Computed values

hexagonal chromium disilicide / DFT-r2SCAN / shear modulus (Hill average) 176.7 GPa / Young's modulus (Hill average) 418.1 GPa / elastic constant C11 455.2 GPa / elastic constant C12 74.91 GPa / elastic constant C13 115.4 GPa; vs expt.: shear modulus = 153.3 GPa (single crystal), Young's modulus = 354.6 GPa (single crystal), C11 = 372.2 GPa (single crystal), C12 = 45.3 GPa (single crystal), C13 = 82.6 GPa (single crystal)
LaGe<sub>2</sub>TaO<sub>6</sub> (C2/m) / MACE-MPA-0 (machine-learned potential) / shear modulus (Hill average) 37.49 GPa / Young's modulus (Hill average) 97.57 GPa
InAlP2 (P-6m2) / MACE-MPA-0 (machine-learned potential) / shear modulus (Hill average) 25.32 GPa / Young's modulus (Hill average) 67.80 GPa / Poisson's ratio (Hill average) 0.339 / longitudinal speed of sound in a polycrystal 5.254 km/s / transverse speed of sound in a polycrystal 2.595 km/s / elastic Debye temperature 307.2 K
neodymium manganite (NdMnO<sub>3</sub>) (Pm-3m) / MACE-MPA-0 (machine-learned potential) (remark: not the ground state) / shear modulus (Hill average) 90.29 GPa / Young's modulus (Hill average) 232.5 GPa / elastic constant C11 306.7 GPa / elastic constant C12 120.6 GPa / elastic constant C44 88.51 GPa / Poisson's ratio (Hill average) 0.288
Pb2SSe (P-1), P-1 order / PET-OMat-S (machine-learned potential) / shear modulus (Hill average) 24.45 GPa / Young's modulus (Hill average) 62.89 GPa / highest zone-centre vibration of the computed cell 192.5 cm⁻¹ / energy relative to the C2/m order 1.190 meV/atom
rock-salt CdS (Fm-3m) / MACE-MPA-0+D3(BJ) (machine-learned potential) / shear modulus (Hill average) 34.42 GPa / Young's modulus (Hill average) 90.56 GPa / energy relative to the wurtzite structure 49.35 meV/atom / Poisson's ratio (Hill average) 0.315 / longitudinal speed of sound in a polycrystal 4.619 km/s / transverse speed of sound in a polycrystal 2.399 km/s; vs expt.: CdS (P63mc): shear modulus = 15 GPa, Young's modulus = 45 GPa, Poisson's ratio = 0.38; CdS (hexagonal, point group 6mm, P63mc): longitudinal speed of sound = 4500 m/s (single crystal, extensional mode); CdS (wurtzite, P63mc): transverse speed of sound = 1.84 km/s
trigonal tellurium (P3<sub>2</sub>21) / DFT-PBEsol / shear modulus (Hill average) 23.55 GPa / Young's modulus (Hill average) 58.17 GPa / elastic constant C11 53.89 GPa / elastic constant C12 13.11 GPa / elastic constant C13 33.77 GPa / elastic constant C33 88.37 GPa; vs expt.: shear modulus = 16.7 GPa (A8), Young's modulus = 42 GPa (hexagonal), C11 = 33 GPa, C12 = 8.45 GPa (single crystal), C13 = 24.9 GPa (trigonal, single crystal, 298 K), C33 = 70.8 GPa (trigonal, single crystal, 298 K)
low quartz (silicon(IV) oxide) / non-SCC DFTB (tight binding) / shear modulus (Hill average) 34.84 GPa / Young's modulus (Hill average) 70.77 GPa / energy relative to the C2221 structure -6.42 meV/atom; vs expt.: shear modulus = 45 GPa (quartz), Young's modulus = 76 GPa (quartz, single crystal, whisker, tensile along whisker axis)
HfVO<sub>4</sub> (P2<sub>1</sub>/c) / MACE-MPA-0 (machine-learned potential) / shear modulus (Hill average) 95.42 GPa / Young's modulus (Hill average) 249.7 GPa / Poisson's ratio (Hill average) 0.308 / longitudinal speed of sound in a polycrystal 6.995 km/s / transverse speed of sound in a polycrystal 3.684 km/s / elastic Debye temperature 542.5 K
lanthanum sesquioxide (La<sub>2</sub>O<sub>3</sub>) (P-4m2) / DFT-r2SCAN / shear modulus (Hill average) 37.41 GPa / Young's modulus (Hill average) 99.38 GPa / elastic constant C11 166.4 GPa / elastic constant C12 76.40 GPa / elastic constant C13 55.22 GPa
W2Mo2Ru3Rh (Pm) / PET-OMat-S (machine-learned potential) / shear modulus (Hill average) 81.33 GPa / Young's modulus (Hill average) 220.9 GPa / Poisson's ratio (Hill average) 0.358 / longitudinal speed of sound in a polycrystal 5.233 km/s / transverse speed of sound in a polycrystal 2.459 km/s / elastic Debye temperature 334.9 K
rocksalt sodium fluoride / PBE+D4 / shear modulus (Hill average) 31.19 GPa / Young's modulus (Hill average) 76.89 GPa / elastic constant C11 99.44 GPa / elastic constant C12 22.15 GPa / elastic constant C44 27.02 GPa; vs expt.: shear modulus = 31.2 GPa (isotropic average of measured elastic constants), Young's modulus = 77 GPa (polycrystal, 298 K), C11 = 97 GPa (295 K), C12 = 24 GPa (single crystal, 298 K, adiabatic), C44 = 28.22 GPa
Ga2PAs (P3m1) / PET-OMAD-S (machine-learned potential) / shear modulus (Hill average) 40.30 GPa / Young's modulus (Hill average) 101.5 GPa / elastic constant C11 131.2 GPa / elastic constant C12 50.96 GPa / elastic constant C13 29.47 GPa / elastic constant C33 148.9 GPa
CuPt-ordered AlGaAs<sub>2</sub> / GFN1-xTB (tight binding) / shear modulus (Hill average) 29.03 GPa / Young's modulus (Hill average) 75.22 GPa
NbMo (Cmmm) / PET-MAD-S 1.6 (machine-learned potential) / shear modulus (Hill average) 56.14 GPa / Young's modulus (Hill average) 149.2 GPa / Poisson's ratio (Hill average) 0.329 / longitudinal speed of sound in a polycrystal 4.857 km/s / transverse speed of sound in a polycrystal 2.454 km/s / elastic Debye temperature 319.7 K; vs expt.: Nb0.5Mo0.5 (alloy, bcc, Im-3m): Debye temperature = 380 K (calorimetric)
monoclinic caustic soda (P2<sub>1</sub>/m) / DFT-PBEsol / shear modulus (Hill average) 13.18 GPa / Young's modulus (Hill average) 34.07 GPa / Poisson's ratio (Hill average) 0.293 / longitudinal speed of sound in a polycrystal 4.614 km/s / transverse speed of sound in a polycrystal 2.497 km/s
YNbO4 (Cmmm) / MACE-MPA-0 (machine-learned potential) / shear modulus (Hill average) 68.54 GPa / Young's modulus (Hill average) 180.0 GPa
SiSn (F-43m) / DFT-r2SCAN / shear modulus (Hill average) 42.23 GPa / Young's modulus (Hill average) 103.7 GPa / energy relative to the P3m1 structure -0.64 meV/atom / Poisson's ratio (Hill average) 0.228 / Vickers hardness (empirical estimate) 6.377 GPa
MnTi<sub>2</sub>PbO<sub>6</sub> (R3) / PET-OMat-S (machine-learned potential) / shear modulus (Hill average) 42.98 GPa / Young's modulus (Hill average) 114.7 GPa / elastic constant C11 238.0 GPa / elastic constant C12 97.65 GPa / elastic constant C13 58.69 GPa / elastic constant C33 161.1 GPa
Sb5AlP6 (Pm) / PET-OMat-S (machine-learned potential) / shear modulus (Hill average) 19.30 GPa / Young's modulus (Hill average) 47.40 GPa
Pd<sub>3</sub>Al<sub>7</sub> (Im-3m) / PET-OMat-S (machine-learned potential) / shear modulus (Hill average) 41.29 GPa / Young's modulus (Hill average) 110.0 GPa / elastic constant C11 183.2 GPa / elastic constant C12 71.99 GPa / elastic constant C44 33.78 GPa / Poisson's ratio (Hill average) 0.332
LiLaTi2O6 (P4/mmm) / DFT-PBE / shear modulus (Hill average) 84.89 GPa / Young's modulus (Hill average) 219.9 GPa / elastic constant C11 321.4 GPa / elastic constant C12 86.99 GPa / elastic constant C13 122.2 GPa
half-Heusler ScNiSb (F-43m) / CHGNet 0.3.0 (machine-learned potential) / shear modulus (Hill average) 7.45 GPa / Young's modulus (Hill average) 21.63 GPa / elastic constant C11 85.35 GPa / elastic constant C12 70.42 GPa / elastic constant C44 7.44 GPa / Poisson's ratio (Hill average) 0.452
VWCN (Pmm2) / MACE-MPA-0 (machine-learned potential) / shear modulus (Hill average) 128.7 GPa / Young's modulus (Hill average) 339.1 GPa / Poisson's ratio (Hill average) 0.317 / longitudinal speed of sound in a polycrystal 6.535 km/s / transverse speed of sound in a polycrystal 3.380 km/s / elastic Debye temperature 529.8 K
Ga<sub>5</sub>AlN<sub>6</sub> (R3) / PET-OMat-S (machine-learned potential) / shear modulus (Hill average) 114.9 GPa / Young's modulus (Hill average) 281.7 GPa / elastic constant C11 336.9 GPa / elastic constant C12 105.9 GPa / elastic constant C13 73.04 GPa / elastic constant C33 366.5 GPa
wurtzite cadmium(II) selenide (P6<sub>3</sub>mc) / DFT-PBE / shear modulus (Hill average) 14.95 GPa / Young's modulus (Hill average) 40.39 GPa / elastic constant C11 66.38 GPa / elastic constant C12 37.68 GPa / elastic constant C13 30.98 GPa; vs expt.: shear modulus = 15.29 GPa (polycrystal, 295 K, from pulse-echo speeds of sound), Young's modulus = 42 GPa, C11 = 74.1 GPa (hexagonal, single crystal, constant electric field), C12 = 45.2 GPa (hexagonal, point group 6mm, single crystal), C13 = 39.3 GPa (single crystal, 298 K)
K<sub>2</sub>Li<sub>8</sub>NbVO<sub>10</sub> (P1) / PET-OMat-S (machine-learned potential) / shear modulus (Hill average) 42.38 GPa / Young's modulus (Hill average) 104.9 GPa / Poisson's ratio (Hill average) 0.237 / longitudinal speed of sound in a polycrystal 6.423 km/s / transverse speed of sound in a polycrystal 3.769 km/s / elastic Debye temperature 558.1 K
S (P3221) / PET-OMat-S (machine-learned potential) (remark: doubtful: the cell is unstable against strain in DFT) / shear modulus (Hill average) 3.56 GPa / Young's modulus (Hill average) 8.82 GPa / elastic constant C11 2.75 GPa / elastic constant C12 0.06 GPa / elastic constant C13 0.19 GPa / elastic constant C33 82.91 GPa; vs expt.: S (Fddd): Young's modulus = 19.5 GPa; S (orthorhombic, Fddd): shear modulus = 5.3 GPa (single crystal, 298 K, isotropic aggregate value)
Ge<sub>3</sub>Si (P-4m2) / GFN1-xTB (tight binding) / shear modulus (Hill average) 36.46 GPa / Young's modulus (Hill average) 93.70 GPa / elastic constant C11 126.0 GPa / elastic constant C12 38.18 GPa / elastic constant C13 54.30 GPa / elastic constant C33 108.5 GPa
rocksalt magnesium telluride, initial structure: P3121 / PET-MAD-S 1.6+D3(BJ) (machine-learned potential) / shear modulus (Hill average) 32.62 GPa / Young's modulus (Hill average) 79.55 GPa / elastic constant C11 95.88 GPa / elastic constant C12 22.91 GPa / elastic constant C44 30.27 GPa / energy relative to the rocksalt structure 0.00 meV/atom
cubic BaVO<sub>3</sub> / MACE-MPA-0 (machine-learned potential) / shear modulus (Hill average) 69.74 GPa / Young's modulus (Hill average) 183.5 GPa / elastic constant C11 220.0 GPa / elastic constant C12 139.0 GPa / elastic constant C44 100.4 GPa / Poisson's ratio (Hill average) 0.316
Mg<sub>3</sub>Zn<sub>3</sub>S<sub>5</sub>Se (P3m1) / PET-MAD-S 1.6 (machine-learned potential) / shear modulus (Hill average) 25.32 GPa / Young's modulus (Hill average) 67.03 GPa / elastic constant C11 100.2 GPa / elastic constant C12 49.02 GPa / elastic constant C13 39.30 GPa / elastic constant C33 114.9 GPa